Simulation summary

Q: What does DFT-r2SCAN give for In5PdY3 (P-62m, #189)?
A: The volume is 24 Å³/atom.

Q: What does DFT-HSE06 give for Cs2TeCl4I2 (I4/m, #87)?
A: The electron effective mass is 0.49 m_e.

Q: What does MACE-MPA-0 (machine-learned potential) give for Co5Fe (Cmmm, #65)?
A: The formation energy is 0.0 eV/atom.

Task: estimate the rSCAN result for B5AlN4P2 (R3, #146) (+1% (0001) biaxial strain, out-of-plane dimension fixed).
Answer: electron effective mass 0.71 m_e

Q: What does BEEF-vdW give for TaMoW2Co8 (P3m1)?
A: The formation energy is 0.0 eV/atom.

Task: estimate the DFT-r2SCAN result for Cu2InGa4 (C2/m) (+3% biaxial strain in the (100) plane).
Answer: density of states within about 0.2 eV of the Fermi level 0.325 states/eV per atom and mean in-plane stress, positive in tension 2.911 GPa

Q: What does DFT-PBEsol give for NiCoB (Aem2, #39) ((100) plane strained biaxially by -1.5%)?
A: The volume is 8 Å³/atom.

Task: estimate the DFT-PBEsol result for Pt2Fe3 (I4/mmm, #139) (fixed Fe3Co2 cell).
Answer: density of states within about 0.2 eV of the Fermi level 1.066 states/eV per atom, spin polarisation near the Fermi level 3.30 %, largest spin moment on one atom 2.015 μB, magnetocrystalline anisotropy (positive for an easy axis) -0.884 meV/atom, magnetocrystalline anisotropy per volume (positive for an easy axis) -12.94 MJ/m³ and orbital moment of the most magnetic element 0.020 μB

Q: What does DFT-HSE06 give for Mg4Zn2S3Te3 (P3m1)?
A: The theoretical band gap is 2.3 eV.

Q: What does DFT-r2SCAN give for RhRbS2 (R-3m, #166)?
A: The formation energy is -0.9 eV/atom.

Task: estimate the DFT-HSE06 result for MoCa2O5 (C2, #5) (-2.25% (001) biaxial strain, out-of-plane dimension fixed).
Answer: theoretical band gap 4.5 eV

Task: estimate the DFT-PBEsol result for Ga3Al5As8 (Cm) (+2.25% uniaxial strain along [001], other dimensions held).
Answer: energy relative to the unstrained cell 4.551 meV/atom and uniaxial stress, positive in tension 2.867 GPa

Q: What does vdW-DF2 give for SnSb4Te7 (P-3m1, #164) (remark: doubtful: the gap is so narrow that the bands may be inverted)?
A: The electron effective mass is 0.12 m_e.

Task: estimate the DFT (LDA) result for PrRbS2 (R-3m, #166) ((0001) plane strained biaxially by -0.75%).
Answer: density of states within about 0.2 eV of the Fermi level 2.832 states/eV per atom, mean Fermi velocity 0.327 10⁵ m/s, spin polarisation near the Fermi level 100 % and largest spin moment on one atom 1.998 μB

Q: What does DFT-r2SCAN give for Ga2Au2La3 (C2/m, #12)?
A: The density is 8.398 g/cm³, the mean distance to the nearest neighbour is 2.877 Å, the lattice constant a is 11.24 Å, the lattice constant b is 4.631 Å, the lattice constant c is 7.605 Å and the β of the conventional cell is 108.3 °.

Task: estimate the optB88-vdW result for rutile magnesium fluoride (P42/mnm, #136) (remark: doubtful: the differences between the cells may be largely numerical noise or rounding; without LO-TO splitting).
Answer: highest zone-center phonon 511 cm-1
As measured, it has a highest zone-centre phonon of 515 cm⁻¹ (polarized Raman scattering at room temperature).

Q: What does WC give for In3NiAg4 (P2/m, #10) (remark: doubtful: it includes the strain energy of another functional's geometry)?
A: The formation energy is 0.0 eV/atom.

Q: What does DFT-HSE06 give for Li6PO5I (F-43m, #216)?
A: The theoretical smallest direct gap is 7.000 eV, the hole mass (harmonic mean over directions) is 2.893 m_e and the median energy of the optical transitions is 10.65 eV.

Task: estimate the HSE06+D3 result for Bi2Na2O2SSe (P4mm, #99).
Answer: theoretical smallest direct gap 2.241 eV

Task: estimate the PET-OMat-S (machine-learned potential) result for In4Cu4AgPt3 (P3m1, #156) (remark: without LO-TO splitting).
Answer: highest zone-center phonon 172 cm-1

Task: estimate the DFT-PBEsol result for K2GeI4 (I4/mmm, #139).
Answer: elastic constant C33 28.71 GPa, elastic constant C44 3.00 GPa, Poisson's ratio (Hill average) 0.315, longitudinal speed of sound in a polycrystal 2.531 km/s, transverse speed of sound in a polycrystal 1.317 km/s and elastic Debye temperature 126.6 K

Q: What does DFT-r2SCAN give for GeSe2 (germanium diselenide) (Pbcn, #60)?
A: The reflectance at 589 nm is 43.53 %, the refractive index at 589 nm is 3.860, the extinction coefficient at 589 nm is 1.930, the refractive index at 193 nm is 1.340 and the extinction coefficient at 193 nm is 2.110.
In the lab, GeSe2 (phase not stated) shows a refractive index of 2.65 (at 589 nm, least principal value).

Q: What does vdW-DF-cx give for InNiSr (Pnma, #62)?
A: The formation energy is -0.2 eV/atom.

Task: estimate the sX-LDA result for C5H7Br2N5 (Pnma, #62) (fixed C5H7Cl2N5 cell).
Answer: theoretical band gap 3.3 eV